Lattice constant a: calculated and measured

Mg6Ni16Si7 (Fm-3m). Calculations give 11.29 Å with DFT-PBE. Measurements give 11.316 Å (powder X-ray diffraction).

stannite-type Cu2ZnGeTe4. Calculations give 5.99 Å with DFT-PBEsol, 5.914 Å with DFT (LDA) and 6.027 Å with DFT-r2SCAN. Experiment gives 5.999 Å (powder X-ray diffraction).

Ba2FeMoO6 (I4/mmm). Calculations give 5.691 Å with DFT-PBEsol. Measurements give 5.71 Å (tetragonal double perovskite, 290 K, neutron diffraction).

BaNbO3 (Pm-3m). Calculations give 4.043 Å with DFT (LDA). Measurements give 4.093 Å (perovskite, second of two samples, powder diffraction).

CeRuSi (P4/nmm). Calculations give 4.157 Å with DFT-PBEsol. Measurements give 4.212 Å (polycrystal, X-ray powder diffraction) and 4.197 Å (diffraction).

Mg6Ni16Ge7 (Fm-3m). Calculations give 11.53 Å with DFT-PBE. In the lab it is 11.532 Å (Debye-Scherrer powder X-ray diffraction).

27R-SiC. Calculations give 3.078 Å with DFT-PBEsol, 3.077 Å with DFT-r2SCAN and 3.094 Å with DFT-PBE. Experiment gives 3.073 Å (27R) and 3.079 Å (27R, hexagonal axes).

BaLa2ZnO5 (I4/mcm). Calculations give 6.94 Å with DFT-PBE, 6.892 Å with PBE0 and 6.774 Å with DFT (LDA). Experiment gives 6.909 Å (diffraction) and 6.91 Å (diffraction).

CsCl-type GdCd (Pm-3m). Calculations give 3.714 Å with DFT-PBEsol. Measurements give 3.75 Å (powder, X-ray diffraction) and 3.748 Å (CsCl type, 298 K).

Cs2OsBr6 (Fm-3m). Calculations give 10.56 Å with DFT-PBEsol. In the lab it is 10.71 Å, 10.576 Å (single crystal, 80 K, single-crystal X-ray diffraction) and 10.646 Å (single crystal, 250 K, single-crystal X-ray diffraction).

NaCl-type TbTe. Calculations give 6.148 Å with DFT-PBEsol. In the lab it is 6.102 Å (NaCl type), 6.101 Å (NaCl type), 6.115 Å (NaCl type, 298 K) and 6.137 Å (diffraction).

LaOH (P4/nmm). Calculations give 8.095 Å with DFT-PBE. Measurements give 8.076 Å (synchrotron X-ray powder diffraction).